{"compound": "Bi3 Cu1 Sm5", "space_group": "P6̄2m, No. 189", "method": "the Hubbard-I limit (on PBEsol, with multiplets scaled to measurement)", "unoccupied 4f level position (EF = 0) [eV]": 0.49, "Ln valence from DFT+Hubbard-I": 3}